Computed values

ErSb₂O₄Cl (No. 123) by PBEsol => density ρ 7.018 g/cc, mean nearest-neighbour distance 2.309 Å, lattice parameter a 3.742 Å, lattice parameter c 8.622 Å, ⟨dNN⟩ (Er site, 8-fold coordination) 2.332 Å
NaIrS₂ (No. 164) by WC => harmonic average of the effective mass of holes over crystal directions 0.893 mₑ
AgHgF₅ (No. 12), using the CuHgF₅ cell parameters by r2SCAN => electronic density of states near the Fermi level (within about 0.2 eV) 0.542 states/eV per atom
Fe₂NiSn₃ (No. 65) by HSE06 => calculated band-gap energy 0.00 eV
KCu₄Bi₃ (No. 123) by HSE06 => electronic density of states near the Fermi level (within about 0.2 eV) 0.180 states/eV per atom
Pb₄SbBr₅ (No. 12) by PBEsol => harmonic average of the effective mass of holes over crystal directions 0.215 mₑ, Hill shear modulus 7.81 GPa, Hill Young's modulus EH 19.82 GPa, Poisson's ratio (Hill) 0.269, polycrystalline longitudinal elastic wave velocity vl 1.989 km/s
Ti₂Mo₅ (No. 166) by EAM (force field) => lowest zone-center optical phonon frequency (negative if imaginary) 152.9 cm^-1
Ti6MoFe (I4/mmm) by AM05 => electronic density of states near the Fermi level (within about 0.2 eV) 1.390 states/eV per atom
Ca₂TaN₃ (No. 12) by PBEsol (remark: without LO-TO splitting) => ω_max(Γ) 650 cm^-1
Mn₂Ag₃Al (No. 99) by PBEsol => cell volume per atom 15.2 Å³ per atom
Cs2NaAsF6 (Fm-3m) by vdW-DF3-opt1 => cell volume per atom 17.2 Å³ per atom
Ca₄NiS₆ (No. 167) by r2SCAN => stiffness matrix element C13 25.26 GPa, stiffness matrix element C33 95.81 GPa, stiffness matrix element C44 22.08 GPa, Poisson's ratio (Hill) 0.280, polycrystalline longitudinal elastic wave velocity vl 5.321 km/s, polycrystalline shear wave velocity 2.942 km/s
Ge₄RuCo₄Ni (No. 123) by LDA (remark: doubtful: it includes the strain energy of another functional's geometry) => enthalpy of formation -0.09 eV/atom
LaCdAg3Si2 (Amm2), on the lattice of LaCuAg3Si2 by r2SCAN (remark: doubtful: the k-mesh, or the interpolation on it, may be too coarse) => electronic density of states near the Fermi level (within about 0.2 eV) 0.288 states/eV per atom
Al5AgSeS7 (R3m) by HSE06 => cell volume per atom 18.8 Å³ per atom
Zn5S2SeTe2 (Cm) by BLYP+D3(BJ) => cell volume per atom 23.1 Å³ per atom
LiAg₃Cd₂Ge₂S₄Se₄ (No. 5) by PET-MAD-S 1.6 (machine-learned potential) (remark: without LO-TO splitting) => ω_max(Γ) 369 cm^-1
RhNi7 (Fm-3m), -2.4% biaxial strain in the (001) plane, other dimensions held by v2-sregTM => net magnetization 0.68 Bohr magnetons per atom
BiSb₃SeTe₅, 2D sheet, uniaxial strain of +1% in the sheet plane, transverse to the shortest primitive vector by HSE06@PBE => calculated smallest direct gap 1.403 eV
Sr₃Ru₂O₇ (No. 139), (110) plane strained biaxially by -2% by PBEsol+DMFT => long-time d-shell moment in the paramagnet (maximum over sites) 1.204 μ_B, highest instantaneous on-site magnetic moment of the d electrons 1.829 μ_B, m*/m_band 2.702
Al₄N₂AsSb (No. 25) by PBEsol => cell volume per atom 16.4 Å³ per atom
C₆H₄S₄ (No. 14) by r2SCAN+D3(BJ) => cell volume per atom 13.6 Å³ per atom [experiment: volume 13.96 Å³/atom (150 K, diffraction)]
Mg₂Ta₂O₇ (No. 12), -1% strain applied along the [100] axis by r2SCAN => cell volume per atom 13.5 Å³ per atom
Ti₂MoSiGe₅ (No. 5) by r2SCAN+SOC => electronic density of states near the Fermi level (within about 0.2 eV) 0.298 states/eV per atom